DFT results

With GGA-PBEsol, we obtain for GaAl2BN4 [P3m1] a bulk modulus K of 218 GPa.
With GGA-PBE, we obtain for NbN [Fm-3m] a bulk modulus K of 312 GPa. As measured, NbN (Fm-3m) has a bulk modulus of 348 GPa.
Calculations on In2PAs [P3m1] with GGA-PBE yield a bulk modulus K of 53 GPa.
Calculations on Sb2Te3 [R-3m, rhombohedral] with LDA yield a bulk modulus K of 43 GPa. As measured, Sb2Te3 (R-3m) has a bulk modulus of 30.2 GPa (powder, high-pressure X-ray diffraction).
Calculations on antiperovskite Mn3GaC with GGA-PBE yield a bulk modulus K of 213 GPa.
With SevenNet-l3i5 (machine-learned potential), we obtain for MgScCH [P4/mmm] a bulk modulus K of 120 GPa.
With MACE-MPA-0 (machine-learned potential), we obtain for LiCa2ReO6 [Fm-3m, cubic] a bulk modulus K of 103 GPa.
With MACE-MPA-0 (machine-learned potential), we obtain for TiCo6Ge3Si3 [P3m1, trigonal] a bulk modulus K of 192 GPa.
Calculations on InAlPSb [P3m1] with GGA-PBE yield a bulk modulus K of 52 GPa.
Calculations on half-Heusler ScNiBi [F-43m] with GGA-PBEsol yield a bulk modulus K of 101 GPa.
Calculations on TiTa4NbC6 [P3m1, trigonal] with PET-OMat-S (machine-learned potential) yield a bulk modulus K of 298 GPa.
With GFN1-xTB (tight binding), we obtain for CuAu-ordered GaAlAs2 [P-4m2] a bulk modulus K of 62 GPa.